DFT results

According to r2SCAN meta-GGA, In2Y3Zn (space group P-3m1, no. 164) has a formation energy of -0.54 eV per atom.

At the HSE06 hybrid DFT level, CsCu(SO4)2 (space group C2/m) shows a theoretical least direct gap of 1.89 eV.

At the r2SCAN meta-GGA level, CoLaP (space group I41md, no. 109) shows a permittivity at 633 nm (ε1) of 3.6 and a permittivity at 633 nm (ε2) of 16.

According to r2SCAN meta-GGA, CrPd5Se (space group P4/mmm) has a log moment slope with log volume of 0.32 and a hydrostatic bulk modulus of 147 GPa.

At the r2SCAN meta-GGA level, BaPtSi4 (space group C2/m, no. 12) shows a nearest neighbours (Si–Si) of 2.39 Å, a nearest neighbours (Pt–Si) of 2.43 Å and a nearest neighbours (Ba–Si) of 3.18 Å.

According to r²SCAN+U+rVV10, Br2CuO2Sr2 (space group I4/mmm, no. 139) has a volume of 19.4 Å³ per atom. In experiments on it, the volume is 19.50 Å³/atom (diffraction).

At the r2SCAN meta-GGA level, Al17Pd8Si4 (space group I41/a, no. 88) shows a mean Bader basin volume (Pd) of 28.4 Å³, a mean Bader basin volume (Al) of 8.6 Å³ and a mean Bader basin volume (Si) of 17.6 Å³.

At the r2SCAN meta-GGA level, K5NbO5 (space group C2/c, no. 15) shows a mean electron effective mass of 0.61 electron masses.

According to r²SCAN shifted to the HSE06 gap, NdPm2SmN4 (space group P2/m) (remark: 4f levels left out) has a theoretical onset above band gap of 0.06 eV, an onset of direct absorption at 10 per μm of 0.79 eV, a direct absorption at 589 nm of 24 per μm and an efficiency of an ideal solar cell 0.5 μm thick by direct absorption of 19.1 %.

At the r2SCAN meta-GGA level, Ir2O7Sr2 (space group Fd-3m, no. 227) shows a log moment slope with log volume of 0.95 and a hydrostatic bulk modulus of 173 GPa.

According to r2SCAN meta-GGA, LaNiCN (space group P4/nmm) has a formation energy of -0.61 eV per atom.

According to r2SCAN meta-GGA, Cm(OH)2Cl (space group P21/m, no. 11) has an electron density of states mass of 30 m_e, an effective density of conduction states at 300 K of 4.1e+21 per cm³, a distance to the next conduction band of its spin of 0.00 eV, a hole mass of 11 m_e, a hole density of states mass of 10 m_e and an effective density of valence states at 300 K of 7.9e+20 per cm³.